{"compound": "LuFe₂O₄", "space_group": "R3̄m", "method": "BLYP", "remark": "in its own antiferromagnetic order", "magnetic moment per atom [μB per atom]": 0.00, "expt.": "net moment = 0.414 μB/atom (a saturated moment, from the magnetisation)"}
{"compound": "orthorhombic PbHfO₃", "space_group": "Pbam", "method": "r2SCAN", "elastic stiffness c33 [GPa]": 261, "elastic stiffness c44 [GPa]": 77.9, "elastic stiffness c66 [GPa]": 85.5}